Calculated properties

Calculations on the (11-20) facet of CaCu₃ (R-3m) (t_film = 6.2 Å) with optB88-vdW yield a surface energy γ of 1.4 J/m².
Calculations on the (1 0 0) facet of Cd₅S₂Se₃ (C2) (t_film = 14.2 Å) with r2SCAN+rVV10 yield an EA of 4.9 eV.
Calculations on the (0 0 1) facet of La₄Y₄Sc (I4/mmm) (t_film = 10.1 Å) with DFT-HSE06 yield a vacuum work function of 2.6 eV.
Calculations on Mn₄FePt₃ (Pmmm) with DFT-PBEsol yield a net magnetic moment μ of 2.1 μB/atom.
With DFT-HSE06, we obtain for Sc₃Zr (P6₃/mmc) a theoretical band-gap energy of 0.0 eV.
With DFT-r2SCAN, we obtain for ZrCr₃Mo₃P₄ (P-6m2) (remark: doubtful) a heat of formation of -0.6 eV atom⁻¹.
With DFT-PBEsol, we obtain for the (0 1 0) facet of MgHgZnTe₃ (Cm) (t_film = 4.5 Å) a theoretical direct band gap of 2.047 eV.
Calculations on the (1 0 0) facet of CsPb₂Cl₅ (Immm) (t_film = 10.8 Å) with HSEsol yield an EA of 2.7 eV.
Calculations on Au₈Ge (I4/mmm) with r2SCAN+SOC (remark: doubtful) yield an electronic DOS in a window of about ±0.2 eV centered on the Fermi energy of 0.311 states/eV per atom.
Calculations on P on the As site in LaPtAs (P6₃/mmc) (substituted fraction x = 1/12) with DFT-HSE06 yield an electronic DOS in a window of about ±0.4 eV centered on the Fermi energy of 0.234 states/eV per atom.
With DFT-PBEsol, we obtain for the (1 1 0) facet of HfTi₃Si₄ (Pmc2₁) (t_film = 8.3 Å) an electronic DOS in a window of about ±0.2 eV centered on the Fermi energy of 0.738 states/eV per atom.
With r2SCAN+D3(BJ), we obtain for K₂ZnTe₂ (C2/c) a theoretical largest energy gap near the Fermi level of 2.372 eV and a theoretical energy gap between occupied and unoccupied states of 2.372 eV. As measured, K2ZnTe2 (Ibam) has a band gap of 3.0 eV (powder, optical).
With rVV10, we obtain for a free-standing 2D crystal of Zr₂TiMoSe₈ (C2/m) (2-layer) a vacuum work function of 5.4 eV.
With DFT-r2SCAN, we obtain for Pt₂Ti₂SiGe (P4mm) a cell parameter a of 3.815 Å, a lattice parameter c of 6.442 Å, a ρ of 10.39 g/cm³, an average nearest-neighbor distance of 2.534 Å and an avg. NN distance (Ti) of 2.528 Å.
With DFT-HSE06, we obtain for BaSrUNiO₆ (F-43m) a Voigt–Reuss–Hill shear modulus of 56.77 GPa, a polycrystalline Young's modulus (Hill) of 148.3 GPa, a highest spin magnetic moment among all atomic sites of 1.705 μB, a Poisson's ratio ν_H in the Hill approximation of 0.307, a polycrystalline longitudinal sound velocity of 5.282 km/s and a v_t (polycrystal) of 2.790 km/s.
With mBEEF, we obtain for tetragonal stannous oxide an electronic DOS in a window of about ±0.4 eV centered on the Fermi energy of 0.037 states/eV per atom.
With DFT-PBEsol, we obtain for CsRbAg₆S₄ (C2/m) a m_e* of 0.44 m_e.
With DFT-HSE06, we obtain for the (001) surface of CaRuO3 (Pnma) (5.3 Å film) an ionisation energy of 4.5 eV.
Calculations on La₃Ag₂Ga₄ (C2/m) with DFT-PBEsol (remark: without LO-TO splitting) yield a highest-frequency Γ mode without LO–TO splitting of 191 1/cm.
With DFT-HSE06, we obtain for the (11-20) facet of CaAl2Si2-type BaMg₂As₂ (t_film = 8.9 Å) an EA of 2.5 eV.
With r2SCAN+rVV10, we obtain for YAgIn₅ (P4/mmm) a heat of formation of -0.3 eV atom⁻¹.
With DFT-HSE06, we obtain for vanadium on the Cu site (site 2 of 2) in kesterite-type Cu₂ZnGeTe₄ (substituted fraction x = 1/8) (remark: doubtful: the moment doesn't fit the electron count, so bands are partly filled on this k-mesh) a theoretical energy gap between occupied and unoccupied states of 0.000 eV, a total magnetic moment per cell of 2.75 μB and a highest spin magnetic moment among all atomic sites of 2.505 μB.
Calculations on the (0 1 0) facet of Pb₅SSe₂Te₂ (I4mm) (t_film = 9.3 Å) with r2SCAN+SOC (remark: doubtful: it includes the strain energy of another functional's geometry) yield a surface energy γ of 0.2 J/m².
With DFT-HSE06, we obtain for a sheet of TiSn4Se10 a theoretical largest energy gap near the Fermi level of 0.774 eV and a theoretical energy gap between occupied and unoccupied states of 0.774 eV.
With optB88-vdW, we obtain for the (0 0 1) facet of Ir₂Ni₈Zn (C2/m) (t_film = 10.9 Å) an electronic DOS in a window of about ±0.2 eV centered on the Fermi energy of 1.548 states/eV per atom, a degree of spin polarisation around E_F of -23.64 % and a highest spin magnetic moment among all atomic sites of 0.809 μB.
Calculations on the (1 0 0) facet of CsLiMgS₂ (I-4m2) (t_film = 6.2 Å) with DFT-HSE06 yield an average nearest-neighbor distance of 2.552 Å, a slab thickness between the outermost nuclei of 4.358 Å and a minimum nearest-neighbour distance of 2.220 Å.
Calculations on Mn₂Ni₂PdCu (I4/mmm) with N12 yield a theoretical band-gap energy of 0.0 eV.
Calculations on As on the Nb site in NbO (niobium(II) oxide) (Pm-3m) (substituted fraction x = 1/12) with DFT-r2SCAN yield an electronic DOS in a window of about ±0.4 eV centered on the Fermi energy of 0.278 states/eV per atom.
With DFT-PBEsol, we obtain for the (1 0 0) facet of LaPdZnGa₂ (I-4m2) (t_film = 4.3 Å) a vacuum work function of 4.0 eV.
Calculations on the (010) surface of PdNiTe (Pnma) (5.6 Å film) with DFT (LDA) yield an electronic DOS in a window of about ±0.2 eV centered on the Fermi energy of 0.762 states/eV per atom.
With r2SCAN+SOC, we obtain for a neutral Nb vacancy in TaNb₄Si₃ (C2/c) (32 atoms per supercell, pure elements as reference) (remark: doubtful: it includes the strain energy of another functional's geometry) an E_f of 3.4 eV.
With DFT-HSE06, we obtain for a neutral Pd-on-Te antisite (site 3 of 3) in PdTa2Te6 (C2/m) (27-atom cell) an electronic DOS in a window of about ±0.4 eV centered on the Fermi energy of 0.276 states/eV per atom.